rhombohedral ZrSHCl in R3m, No. 160 / HSE06+D3(BJ) / elastic constant C13: 9.97 GPa / elastic constant C33: 57.85 GPa / elastic constant C44: 13.26 GPa / νH: 0.240
tetragonal AuIrHf4 in P4/mmm, No. 123, +3% uniaxial deformation along [001] / r2SCAN / a-axis length: 3.208 Å / unit-cell parameter c: 11.47 Å / theoretical density: 15.52 g/cm3 / avg. NN distance rNN: 2.910 Å / minimum distance from Au to its nearest neighbors: 2.981 Å / distance from gold to the furthest atom in its first coordination sphere: 3.208 Å
TaNbW2 in P2/m / r2SCAN+SOC / electronic DOS in a window of about ±0.2 eV centered on the Fermi energy: 0.740 states/eV per atom / mean Fermi velocity ⟨vF⟩: 5.264 10⁵ m/s
tetragonal Al5Ru3 in P4mm, No. 99 / r2SCAN / volume per atom: 14.6 Å3/atom
orthorhombic Ga2Sc in Cmcm, No. 63 / r2SCAN (remark: without LO-TO splitting) / maximum zone-center phonon frequency (no LO-TO splitting): 275 1/cm
monoclinic Al3InN3As in Pm, No. 6, at p = 8 GPa / r2SCAN / electronic DOS in a window of about ±0.2 eV centered on the Fermi energy: 0.042 states/eV per atom
orthorhombic SnPd3 in Pmmn, No. 59 / PET-OMAD-S (machine-learned potential) (remark: without LO-TO splitting) / maximum zone-center phonon frequency (no LO-TO splitting): 209 1/cm
monoclinic ordered In0.5Ga2.5Te2 in Cm, No. 8 / PBEsol / calculated VBM–CBM gap: 0.00 eV
tetragonal Pb3CGe2 in I-4m2, No. 119 / HSE12s / bulk modulus B: 54 GPa
tetragonal barium dioxide in I4/mmm, No. 139, +1.5% uniaxial deformation along [110] / HSE06 / volume per atom: 16.7 Å3/atom [experimental value: unstrained BaO2 (I4/mmm): volume = 16.52 Å³/atom (diffraction)]
monoclinic SnSi4Ge2C in Cm, No. 8 / r2SCAN / ΔEf: 0.26 eV atom⁻¹
hexagonal Rh (elemental rhodium) in P63/mmc, No. 194, +2% isotropic strain within the (0001) plane / HSE03 / calculated VBM–CBM gap: 0.00 eV [experimental value: unstrained Rh (phase not stated): band gap = 0 eV (a metal, no gap)]